Simulation summary

r2SCAN predicts that Pr3AgO6 [P-1] has a high-frequency dielectric constant of 5.29, a lowest optical phonon frequency at Γ of 66 cm-1, a highest Γ-point phonon frequency including LO–TO splitting of 638 cm-1 and an average polar-mode frequency ⟨ω⟩ of 104 cm-1. r2SCAN predicts that WRb2O4 [C2/m, monoclinic] has a high-frequency dielectric constant of 2.54, a lowest optical phonon frequency at Γ of 38 cm-1, a highest Γ-point phonon frequency including LO–TO splitting of 938 cm-1 and an average polar-mode frequency ⟨ω⟩ of 79 cm-1. r2SCAN predicts that tetragonal TiSrO3 [I4/mcm, tetragonal] has a high-frequency dielectric constant of 5.65, a minimum optical vibrational frequency of -88 cm-1, a highest Γ-point phonon frequency including LO–TO splitting of 835 cm-1, a refractive index for light polarised along the slowest principal axis of 2.38 and a maximum principal value of the titanium Born effective charge tensor of 7.13 e. Experimentally, TiSrO3 (Pm-3m) has an electronic permittivity of 6.1 (refractive index squared). r2SCAN predicts that Ga8S9 [P-3m1, trigonal] has a high-frequency dielectric constant of 5.62, a lowest optical phonon frequency at Γ of 6 cm-1 and a highest Γ-point phonon frequency including LO–TO splitting of 452 cm-1. r2SCAN gives Pb(HCO2)2 [P2_1/c, monoclinic] a high-frequency dielectric constant of 3.11, a lowest optical phonon frequency at Γ of -29 cm-1 and a highest Γ-point phonon frequency including LO–TO splitting of 2995 cm-1. r2SCAN gives Cu2P2SeS [Cc, monoclinic] a high-frequency dielectric constant of 12.59, a lowest optical phonon frequency at Γ of 66 cm-1, a highest Γ-point phonon frequency including LO–TO splitting of 471 cm-1 and a dielectric factor 1/ε∞ − 1/ε0 in the Fröhlich coupling of 0.0071. r2SCAN predicts that In2Ba3N4 [C2/c, monoclinic] has a high-frequency dielectric constant of 7.05, a lowest optical phonon frequency at Γ of 49 cm-1 and a highest Γ-point phonon frequency including LO–TO splitting of 560 cm-1. r2SCAN gives Zn2Si2O11P2 [P1, triclinic] a high-frequency dielectric constant of 2.54, a lowest optical phonon frequency at Γ of 60 cm-1 and a highest Γ-point phonon frequency including LO–TO splitting of 1250 cm-1. HSE06 predicts that BeLiP [P4/nmm, tetragonal] has a high-frequency dielectric constant of 7.45, a lowest optical phonon frequency at Γ of 202 cm-1 and a highest Γ-point phonon frequency including LO–TO splitting of 649 cm-1. r2SCAN gives RuTeSe [P213] a high-frequency dielectric constant of 16.77, a lowest optical phonon frequency at Γ of 116 cm-1, a highest Γ-point phonon frequency including LO–TO splitting of 278 cm-1 and an average polar-mode frequency ⟨ω⟩ of 214 cm-1. r2SCAN predicts that CuNa2SbBr6 [R3, rhombohedral] has a high-frequency dielectric constant of 4.07. r2SCAN gives TlAgCdSe2 [P2/m] a high-frequency dielectric constant of 9.24. r2SCAN predicts that NbLi3O4 [P-43m, cubic] has a high-frequency dielectric constant of 3.01, a lowest optical phonon frequency at Γ of 245 cm-1 and a highest Γ-point phonon frequency including LO–TO splitting of 837 cm-1. r2SCAN predicts that Ta2LiNaN4 [R-3m, rhombohedral] has a high-frequency dielectric constant of 8.10, a lowest optical phonon frequency at Γ of 22 cm-1, a highest Γ-point phonon frequency including LO–TO splitting of 691 cm-1 and a lowest IR-active phonon frequency of 38 cm-1. r2SCAN predicts that In2MgF4 [I4/mmm, tetragonal] has a high-frequency dielectric constant of 4.09, a minimum optical vibrational frequency of -89 cm-1 and a highest Γ-point phonon frequency including LO–TO splitting of 543 cm-1. r2SCAN predicts that AuHS [C2/m, monoclinic] has a high-frequency dielectric constant of 5.45. r2SCAN gives GeSiAs2Se2 [Pnna, orthorhombic] a high-frequency dielectric constant of 8.17. r2SCAN gives NaSbTe2 [C2/c, monoclinic] a high-frequency dielectric constant of 12.40, a lowest optical phonon frequency at Γ of 33 cm-1, a highest Γ-point phonon frequency including LO–TO splitting of 168 cm-1 and an average polar-mode frequency ⟨ω⟩ of 49 cm-1. r2SCAN gives KCdCO3F [P-6m2, hexagonal] a high-frequency dielectric constant of 2.63, a lowest optical phonon frequency at Γ of -217 cm-1 and a highest Γ-point phonon frequency including LO–TO splitting of 1544 cm-1. r2SCAN gives rock-salt PbTe [Fm-3m] a high-frequency dielectric constant of 23.49. As measured, PbTe (Fm-3m) has an electronic permittivity of 32.8. HSE06 predicts that ZrB2O4F2 [Amm2] has a high-frequency dielectric constant of 2.31, a lowest optical phonon frequency at Γ of -5 cm-1 and a highest Γ-point phonon frequency including LO–TO splitting of 1570 cm-1. r2SCAN gives monoclinic ScOF a high-frequency dielectric constant of 3.51, a minimum optical vibrational frequency of 88 cm-1, a highest Γ-point phonon frequency including LO–TO splitting of 733 cm-1, a refractive index for light polarised along the slowest principal axis of 1.94 and a maximum principal value of the scandium Born effective charge tensor of 3.98 e. r2SCAN predicts that Rb2At6IBr [P1, triclinic] has a high-frequency dielectric constant of 5.05. HSE06 predicts that Ga2SbP [P-4m2, tetragonal] has a high-frequency dielectric constant of 11.50, a lowest optical phonon frequency at Γ of 79 cm-1 and a highest Γ-point phonon frequency including LO–TO splitting of 347 cm-1. r2SCAN gives SnCu2PbTe3 [Pnma, orthorhombic] a high-frequency dielectric constant of 21.00. r2SCAN gives 2H-WSe2 [P63/mmc] a high-frequency dielectric constant of 11.02, a minimum optical vibrational frequency of 15 cm-1, a highest Γ-point phonon frequency including LO–TO splitting of 308 cm-1, a refractive index for light polarised along the slowest principal axis of 3.73 and a mean Born effective charge Z* of tungsten of -0.86 e. r2SCAN gives Mg(ClO2)2 [P-1] a high-frequency dielectric constant of 2.84. r2SCAN gives K2TeSe3 [Pnma, orthorhombic] a high-frequency dielectric constant of 5.01. r2SCAN gives Be2LiF5 [Ccc2, orthorhombic] a high-frequency dielectric constant of 1.71. r2SCAN gives zinc blende GeC [F-43m, cubic] a high-frequency dielectric constant of 7.55, a lowest optical phonon frequency at Γ of 672 cm-1, a highest Γ-point phonon frequency including LO–TO splitting of 794 cm-1 and a dielectric factor 1/ε∞ − 1/ε0 in the Fröhlich coupling of 0.0376. r2SCAN predicts that Ba3As2O8 [R-3m, rhombohedral] has a high-frequency dielectric constant of 3.29, a lowest optical phonon frequency at Γ of 50 cm-1 and a highest Γ-point phonon frequency including LO–TO splitting of 890 cm-1. r2SCAN gives Li2ZrF6 [C2/c] a high-frequency dielectric constant of 2.31, a minimum optical vibrational frequency of 92 cm-1, a highest Γ-point phonon frequency including LO–TO splitting of 639 cm-1 and a dielectric factor 1/ε∞ − 1/ε0 in the Fröhlich coupling of 0.319.